DFT (r2SCAN) gives AlPOTe₃ [P1, #1] a highest Γ-point phonon frequency of the simulation cell of 927.5 1/cm. DFT (LDA) predicts that YSnN2 [R-3m] has a formation energy of -0.8 eV atom⁻¹. LAK gives β-SiC a volume per atom of 10 Å3/atom. Measurements on it find a volume of 10.35 Å³/atom (diffraction). hybrid DFT (HSE06) gives PbP₂O₆ [C2/m, #12] a formation energy of -1.9 eV atom⁻¹.